formula & symmetry & theory & compression modulus [GPa] & experiment \\
\hline
CuZn3AlS5 & P1 & r2SCAN+rVV10 & 84 & - \\
Sc3SiS2 & C2/m & DFT-r2SCAN & 93 & - \\
Ta5Co & C2/m & DFT-r2SCAN & 202 & - \\
LaPtTlH2 & P6_3/mmc & DFT-r2SCAN & 87 & - \\
Bi2SbSe3 & P-3m1 & r2SCAN+D4 & 32 & - \\
YCl & R-3m & DFT-r2SCAN & 20 & - \\
ZrV2N & P4/nmm & DFT-r2SCAN & 184 & - \\
Tb2FeSi2 & C2/m & DFT-r2SCAN & 92 & - \\
WC-type CrC & - & DFT-r2SCAN & 362 & - \\
ZnNiSi2O6 & Pbca & r2SCAN+U & 85 & - \\
YCu5Al7 & Imm2 & DFT-r2SCAN & 120 & - \\
La5Zn2O2 & Ima2 & r2SCAN+rVV10 & 59 & - \\
Sc16O15 & R-3m & DFT-r2SCAN & 181 & - \\
cubic perovskite SrNbO3 & - & r2SCAN+rVV10 & 194 & - \\
2H-BaMnO3 & P6_3/mmc & DFT-r2SCAN & 94 & - \\
FeBe16Sn7Ge8As32 & P-4 & DFT-r2SCAN & 72 & - \\
Ti2BN & Cmcm & DFT-r2SCAN & 241 & - \\
Ca3Co2Sn7 & Cmmm & DFT-r2SCAN & 57 & - \\
FeSi23O48 & C2 & DFT-r2SCAN & 38 & - \\
Sc2CoCuSn2 & P3m1 & DFT-r2SCAN & 88 & - \\
CeBi2O4Se & P4/mmm & r2SCAN+rVV10 & 111 & - \\
Ir16SnSi15 & Cm & DFT-r2SCAN & 221 & - \\
HfTi2C3 & P-3m1 & DFT-r2SCAN & 253 & - \\
α-WB & I4_1/amd & DFT-r2SCAN & 362 & bulk modulus = 381 GPa (powder, radial X-ray diffraction in a diamond anvil cell to 36 GPa) \\
Cu2HgAlS4 & I-42m & r2SCAN+rVV10 & 82 & - \\
BaCu9Ge4 & I4/mcm & DFT-r2SCAN & 114 & - \\
HgCd3O4 & Pmn2_1 & DFT-r2SCAN & 94 & - \\
CuMg2InSe4 & I-42m & DFT-r2SCAN & 55 & - \\
TbCrTeO6 & P-31c & r2SCAN+rVV10 & 169 & - \\
ScIr2Ga7 & I4/mmm & DFT-r2SCAN & 111 & - \\
Ho2Cu2Zn & P4/mbm & DFT-r2SCAN & 79 & - \\
Nb3Mo2Ru & Cmmm & DFT-r2SCAN & 234 & - \\